cupromolybdite (Cu3Mo2O9), (1 0 1) slab; r2SCAN; E_vac − E_VBM: 6.68 eV
Cu2FeI4 in I-42m, tetragonal; the RPA on the spins' coupling (on r2SCAN+U's orbitals) (remark: too small to rank the orders); energy of antiparallel relative to parallel spins in the random phase approximation: 0.0 meV per magnetic atom
Heusler Ni2MnGe in Fm-3m; r2SCAN; net magnetic moment μ: 1.08 μB per atom
GaF3 in R-3c; AFQMC on cohesion (against r2SCAN); AFQMC correction to the cohesive energy: -0.02 eV/atom
Ra3SrN2F2 in Cm; r2SCAN; calculated V(dE_g/dV): -4.13 eV; dE_g/dP: 88.6 meV per GPa; calculated direct-gap volume deformation potential aV: -3.99 eV
orthorhombic Mn2B in Fddd, (011) surface; r2SCAN; work function: 4.08 eV
antifluorite disilver telluride; derived from r2SCAN and from the RPA on formation and cohesion (on r2SCAN's orbitals); random-phase approximation energy of formation relative to the DFT value: 0.021 eV/atom
Th3Pd2Ge4 in C2/m, monoclinic; r2SCAN; bulk modulus B0: 118 GPa
Ta3GaSi in Cmmm; r2SCAN; ρ_calc: 13.30 g/cc; ΔE vs. competing phases: 22 meV per atom; E_coh: 6.80 eV/atom; electronic density of states at the Fermi level N(EF): 0.29 per eV per atom
Ba6Re2ON6 in R-3, rhombohedral; r2SCAN; volume: 22.2 Å³/atom
Cu3Ga3SiSe8 in P-4; r2SCAN; mass fraction released as Se in the first step: 14.9 %
Mn2B3 in Cmcm, orthorhombic; r2SCAN+DMFT at 600 K with a fixed double counting, paramagnetic; DMFT gap in the paramagnetic phase: 0.0 eV; largest unscreened (instantaneous) local moment along one axis within DMFT: 2.30 Bohr magnetons; long-lived local magnetic moment (DMFT): 1.39 Bohr magnetons
Ca2Cu2Si in Immm, orthorhombic; r2SCAN; modulus of rigidity: 34 GPa; Young's modulus E: 85 GPa
Ti2SiN in P6_3/mmc, hexagonal; r2SCAN; volume: 12.2 Å³/atom
Te2SeO7 in Pmn2_1, orthorhombic; diffusion Monte Carlo on cohesion (with LDA's fixed nodes); DMC atomization energy per atom: 3.41 eV/atom
RbK2(CO3)F in C2; HSE06; calculated energy gap: 5.70 eV
Ti9O2N4 in P-3c1, trigonal; r2SCAN; ΔHf: -1.85 eV/atom
Hf4NiGa in P4/mcc, tetragonal, (2 1 1) slab; r2SCAN; work function: 4.15 eV
MnSeO3 in Pnma; r2SCAN+U; net magnetic moment μ: 0.00 μB per atom
AgRh(SO4)2 in C2/m; r2SCAN+rVV10; volume: 12.1 Å³/atom
rhombohedral LaCuO3; r2SCAN+U; volume: 11.5 Å³/atom; vs lab value: volume = 11.54 Å³/atom (diffraction)
LuAs3O9 in Cc, monoclinic; HSE06; calculated minimum direct band gap: 5.42 eV
Bi2(SO3)2(SO4) in C2/c; HSE06; calculated energy gap: 4.93 eV
Ti4ZnN2 in Cmcm, orthorhombic; r2SCAN; ΔHf: -1.28 eV/atom
Ruddlesden-Popper distrontium stannate in I4/mmm, tetragonal, (1 0 1) slab; r2SCAN; surface energy: 1.15 J/m2
RbSrCl3 in R-3; r2SCAN; bulk modulus B0: 18 GPa
silver metagermanate (Ag2GeO3) in P2_12_12_1, orthorhombic; r2SCAN+rVV10; bulk modulus B0: 94 GPa
AgVCl5 in C2/c, monoclinic; HSE06 (remark: the magnetic order is undecided); max. atomic moment: 0.86 Bohr magnetons; saturation magnetization: 0.04 T
Sr2CuNiN2 in P21/c; r2SCAN; ΔHf: -0.58 eV/atom
tetragonal Rb2KScF6, (1 1 0) slab; r2SCAN; surface energy: 0.40 J/m2
Zr2NiAl3 in R-3m, rhombohedral, (10-14) slab; r2SCAN; surface energy: 2.04 J/m2
Magnéli phase V5O9 in P-1, triclinic; HSE06; calculated minimum direct band gap: 0.89 eV; vs lab value: band gap = 0.2 eV